Calculated properties

FrHO (Cmc21) / r²SCAN / V/N 20.0 Å³ per atom
Ru2O5 (C2/m) / r2SCAN+SOC / V/N 12.6 Å³ per atom
CaO<sub>3</sub>Ru (P6<sub>3</sub>22, no. 182) / MACE-MPA-0 (machine-learned potential) / V/N 13.5 Å³ per atom; vs experiment: CaO3Ru (Pnma): volume = 11.29 Å³/atom (diffraction)
YSc2N3 (Cmcm) / r²SCAN / V/N 14.6 Å³ per atom
HfN<sub>2</sub>Zn (R-3m, no. 166) / GGA-PBEsol / V/N 13.6 Å³ per atom
Pb4CdS5 (I4/m) / r²SCAN / V/N 25.5 Å³ per atom
CCr<sub>2</sub> (I4/mcm, no. 140) / r²SCAN / V/N 8.9 Å³ per atom
ZnWO4 (I41/a) / GGA-PBEsol / V/N 10.9 Å³ per atom; vs experiment: ZnWO4 (P2/c): volume = 11.07 Å³/atom (293 K, diffraction)
α-quartz GeO<sub>2</sub> / rigid-ion Morse (force field) / V/N 16.6 Å³ per atom; vs experiment: volume = 13.53 Å³/atom (diffraction)
Bi<sub>3</sub>SbSc<sub>4</sub> (P2/c, no. 13) / r²SCAN / V/N 26.7 Å³ per atom
diamond-cubic Ge (Fd-3m) / PET-OMAD-S (machine-learned potential) / V/N 22.8 Å³ per atom; vs experiment: volume = 22.64 Å³/atom (298 K, diffraction)
AlBiNbO<sub>8</sub>Ta (P2, no. 3) / MACE-MPA-0+D3(BJ) (machine-learned potential) / V/N 12.1 Å³ per atom
Lu<sub>2</sub>O<sub>7</sub>Zr<sub>2</sub> (C2/m, no. 12) / r2SCAN+D3(BJ)-ATM / V/N 15.6 Å³ per atom
TaMoS3Se (Cm) / rev-vdW-DF2 / V/N 19.0 Å³ per atom
KCdIrCl6 (C2) / r²SCAN / V/N 27.9 Å³ per atom
CdSc<sub>6</sub>SiZn<sub>4</sub> (Cmmm, no. 65) / HSE / V/N 19.1 Å³ per atom
HfMgN<sub>2</sub> (R-3m, no. 166) / GGA-PBEsol / V/N 11.0 Å³ per atom
Co<sub>4</sub>Si<sub>6</sub>Ti<sub>5</sub>Zr (Amm2, no. 38) / MACE-MPA-0 (machine-learned potential) / V/N 13.9 Å³ per atom
Hf3TiS5Se3 (Cm) / rVV10 / V/N 23.1 Å³ per atom
Sn5BiSb4 (I4/mmm) / r2SCAN+D3(BJ) / V/N 28.8 Å³ per atom
B3 BeTe / LC-ωPBE / V/N 21.7 Å³ per atom
Ag<sub>2</sub>AlPd<sub>4</sub> (P1, no. 1) / EAM (force field) / V/N 15.5 Å³ per atom
RuSiTa (P2<sub>1</sub>/m, no. 11) / MACE-MPA-0 (machine-learned potential) / V/N 14.8 Å³ per atom
Pd<sub>3</sub>V<sub>2</sub> (I4/mmm, no. 139) / r²SCAN / V/N 14.1 Å³ per atom
Pb<sub>4</sub>Se<sub>5</sub>Sr<sub>2</sub>Te (C2, no. 5) / r²SCAN / V/N 31.0 Å³ per atom
GaHfPt<sub>6</sub> (P4/mmm, no. 123) / r²SCAN / V/N 15.5 Å³ per atom
Hf3Ni2Si2Ge2 (Cm) / PET-OMat-S (machine-learned potential) / V/N 15.7 Å³ per atom
Ni<sub>2</sub>PdSc<sub>4</sub>Zn (R-3m, no. 166) / GGA-PBEsol / V/N 16.5 Å³ per atom
AlNaO<sub>6</sub>TaTi (R3, no. 146) / SevenNet-0 (machine-learned potential) / V/N 11.8 Å³ per atom
CrFe<sub>2</sub>Pd<sub>8</sub> (C2/m, no. 12) / PET-OMat-S (machine-learned potential) (remark: not the ground state) / V/N 14.7 Å³ per atom
Al<sub>3</sub>Co<sub>2</sub>GaHf<sub>2</sub>Ir<sub>4</sub>Ti<sub>4</sub> (Fmm2, no. 42) / PET-OMat-S (machine-learned potential) (remark: doubtful: it relaxed to a cell whose proportions differ from the given one's by over 8%) / V/N 15.2 Å³ per atom
MgO<sub>4</sub>W (C2/c, no. 15) / HSE06+D3 / V/N 12.2 Å³ per atom; vs experiment: MgO4W (P2/c): volume = 10.98 Å³/atom (diffraction)